Calculated properties

When Mo1 N2 Nb1 in P6$_3$/mmc is calculated with LDA, the calculated band-gap energy is 0.00 eV.
We ran GGA-PBE on C1 O2 in Pna2$_1$ and found that its calculated band-gap energy is 7.34 eV.
When I2 O5 in P2$_1$/c (biaxially strained by -3% in the (010) plane) is calculated with r²SCAN, the calculated band-gap energy is 3.19 eV.
When Pt1 S4 Sn1 in P2/m (biaxially strained by +2% in the (001) plane) is calculated with GW (G₀W₀@PBE), the calculated band-gap energy is 1.63 eV.
We ran HSE06@PBE on As3 Ga4 P1 in P3m1 and found that its calculated band-gap energy is 1.18 eV. Experiment gives As3 Ga4 P1 (alloy, F-43m) a band gap of 1.72 eV (film, photoluminescence).
We ran BLYP on K1 La1 O6 Ti2 in P4/mmm (ordered P4/mmm structure with 33% unlike-atom pairs) and found that its calculated band-gap energy is 1.77 eV.
When Al1 Ga1 N2 in P3m1 (ordered P3m1 structure with 17% unlike-atom pairs) is calculated with HSE06@PBE, the calculated band-gap energy is 3.93 eV.
We ran GGA-PBE on Mo2 Se3 Te5 W2 in P3m1 and found that its calculated band-gap energy is 0.57 eV.
When C1 Ge1 Si2 in P6$_3$mc is calculated with GGA-PBE, the calculated band-gap energy is 0.00 eV.
We ran GGA-PBE on C1 Hf2 N4 Ti3 in R3m ((0001) in-plane biaxial strain of -3%, no out-of-plane cell relaxation) and found that its calculated band-gap energy is 0.00 eV.
When Mg1 Pb3 S5 Sn1 in I4mm (biaxially strained by +1% in the (100) plane) is calculated with GGA-PBEsol, the calculated band-gap energy is 0.33 eV.
When Cu1 H2 K1 O2 in C2 (5 GPa) is calculated with GGA-PBEsol, the calculated band-gap energy is 2.47 eV.
When Cs1 F2 Rb1 in P4/mmm is calculated with GW (G₀W₀@PBE), the calculated band-gap energy is 8.28 eV.
When Sb2 Se1 Te2 in R3m (biaxially strained by +1.6% in the (0001) plane) is calculated with GW (G₀W₀@PBEsol) (remark: doubtful: the gap is so narrow that the bands may be crossed or inverted), the calculated band-gap energy is 0.10 eV. In the lab, unstrained Sb2 Se1 Te2 (alloy, R-3m) shows a band gap of 0.38 eV (4.2 K, infrared transmission).
We ran r²SCAN on a 2D slab of Ga1 In1 Se2 (+2.25% equibiaxial in-plane strain) and found that its calculated band-gap energy is 1.49 eV.
When Al1 Ga4 P5 in R3m is calculated with GGA-PBE, the calculated band-gap energy is 1.62 eV.